{"formula": "monoclinic ScY4Se7", "sg": "Cm, #8", "case": "neutral Se vacancy (V_Se) (site 4 of 7), 36-atom cell", "xc": "SOGGA", "near-Fermi-level density of states (DOS, window half-width ≈ 0.4 eV) [states/eV per atom]": 0.305}
{"formula": "rhombohedral InRh3Mg3", "sg": "R-3m, #166", "case": "Cu incorporated on the Rh sublattice (Cu_Rh), 1 in 12", "xc": "r²SCAN", "substitution energy E_sub [eV]": 0.96}
{"formula": "triclinic Nb2Cu3O8", "sg": "P-1, #2", "case": "Zn incorporated on the Nb sublattice (Zn_Nb), 1 in 4", "xc": "HSE12s", "remark": "not the ground state", "calculated largest E_g near the Fermi energy [eV]": 2.318, "calculated E_LUMO − E_HOMO [eV]": 2.318, "M_tot per cell [μB]": 3, "maximum local spin moment [μB]": 0.827, "experimental value": "Nb2Cu3O8 (P-1): band gap 2.5 eV (film, 145 nm, 295 K, UV-vis absorption edge)"}
{"formula": "Ba3SrPBr5", "sg": "Imm2", "xc": "HSE06", "formation energy from the elements [eV atom⁻¹]": -2.18}
{"formula": "BiCo2F9", "sg": "P321", "case": "O substituting for F (next to 1 Co), 1 in 27", "xc": "r²SCAN", "remark": "not the ground state; doubtful: the cells may differ in a second way, such as a distortion that only some of them made, so their differences needn't come from the stated change", "c-axis length [Å]": 7.322, "ΔV/V (per-atom volumes) [%]": -0.233}
{"formula": "monoclinic EuCa3Ge2As4", "sg": "Cm, #8", "xc": "MACE-MPA-0 (machine-learned potential)", "transverse sound velocity v_t of the polycrystalline aggregate [km s⁻¹]": 2.138, "θ_D from the mean sound velocity [K]": 243.1}
{"formula": "orthorhombic ordered InSe0.5S0.5", "sg": "Imm2, #44", "case": "freestanding sheet, 2 layers", "xc": "PBEsol+D3(BJ)", "electron affinity χ [eV]": 4.55}
{"formula": "MgCo4Ga3", "sg": "R-3m", "case": "(11-20) surface, 4.0 Å film", "xc": "PBEsol", "electron work function [eV]": 4.15}
{"formula": "ScHfZn2", "case": "(110) film, about 9 Å thick", "xc": "r²SCAN", "near-Fermi-level density of states (DOS, window half-width ≈ 0.2 eV) [states/eV per atom]": 0.870}
{"formula": "tetragonal nickel cobaltite", "sg": "I41/amd, #141", "case": "neutral antisite Co on the Ni sublattice (Co_Ni), 28-atom cell", "xc": "r²SCAN", "remark": "doubtful: the run may have ended in a false, metastable or unconverged electronic or spin state", "near-Fermi-level density of states (DOS, window half-width ≈ 0.4 eV) [states/eV per atom]": 0.410, "degree of spin polarisation around E_F [%]": -28.54, "M_tot per cell [μB]": 23.88, "maximum local spin moment [μB]": 2.825}
{"formula": "tetragonal Zn4Mg5", "sg": "I4/mmm, #139", "case": "(100) facet, 4.4 Å film", "xc": "HSEsol", "electron work function [eV]": 3.74}
{"formula": "rhombohedral BiCa2Sb", "sg": "R3m, #160", "xc": "HSE06", "near-Fermi-level density of states (DOS, window half-width ≈ 0.2 eV) [states/eV per atom]": 0.042}
{"formula": "trigonal ZnRu2Ba3O9", "sg": "P-3m1, #164", "case": "Rh incorporated on the Ru sublattice (Rh_Ru), 1 in 4", "xc": "vdW-DF-C09", "near-Fermi-level density of states (DOS, window half-width ≈ 0.4 eV) [states/eV per atom]": 0.630}
{"formula": "tetragonal Sn3Sc4Y2O2", "sg": "I4/mmm, #139", "case": "(101) facet, 12.8 Å film", "xc": "HISS", "calculated VBM–CBM gap [eV]": 0.00}
{"formula": "monoclinic InRbBr2", "sg": "C2/c, #15", "xc": "HSE06", "remark": "doubtful: it relaxed to a cell whose proportions differ from the given one's by over 8%", "formation energy from the elements [eV atom⁻¹]": -1.34}
{"formula": "monoclinic Zn2Ag4YSr9", "sg": "Cm, #8", "case": "far pair", "xc": "HSE06", "near-Fermi-level density of states (DOS, window half-width ≈ 0.4 eV) [states/eV per atom]": 0.699}
{"formula": "triclinic In4N2PAs", "sg": "P1, #1", "xc": "vdW-DF-cx", "near-Fermi-level density of states (DOS, window half-width ≈ 0.4 eV) [states/eV per atom]": 0.142}
{"formula": "ZnRuBaP", "case": "(100) slab, about 8 Å thick (on the ordered crystal's own axes), with Fe for the outermost Ru", "xc": "HSE06", "remark": "doubtful", "electron work function [eV]": 2.38}
{"formula": "triclinic Al6GaP3As4", "sg": "P-1, #2", "case": "neutral Al vacancy (V_Al) (next to 3 As and 3 P), 28-atom cell, from the pure elements", "xc": "PBEsol", "ΔE_f [eV]": 1.80}
{"formula": "TiGaF6", "sg": "R-3", "case": "Sn substituting for Ti, 1 in 4", "xc": "r2SCAN+rVV10", "near-Fermi-level density of states (DOS, window half-width ≈ 0.4 eV) [states/eV per atom]": 0.136, "degree of spin polarisation around E_F [%]": 99.92, "M_tot per cell [μB]": 2, "maximum local spin moment [μB]": 0.528}
{"formula": "monoclinic SnGe11", "sg": "Cm, #8", "case": "Sb incorporated on the Sn sublattice (Sb_Sn), 1 in 4", "xc": "r²SCAN", "cell parameter a [Å]": 17.78, "cell parameter along the b axis [Å]": 4.075, "c-axis length [Å]": 8.157, "doped-site bond distance d_avg, averaged over the 4 nearest neighbours [Å]": 2.642, "ΔV/V (per-atom volumes) [%]": 0.664}
{"formula": "tetragonal CuRh5Sc2B2", "sg": "P4/mbm, #127", "case": "neutral antisite Cu on the Rh sublattice (Cu_Rh) (4-fold site), 40-atom cell, from the pure elements", "xc": "PBEsol", "ΔE_f [eV]": 1.11}
{"formula": "tetragonal Ta2ZrN", "sg": "P4/nmm, #129", "case": "(100) facet, 8.2 Å film", "xc": "r²SCAN", "surface energy per unit area [J m⁻²]": 2.67}
{"formula": "trigonal InPdCa", "sg": "P31m, #157", "case": "Au incorporated on the Pd sublattice (Au_Pd) (next to 3 Ca and 6 In), 1 in 9", "xc": "LDA", "near-Fermi-level density of states (DOS, window half-width ≈ 0.4 eV) [states/eV per atom]": 0.489}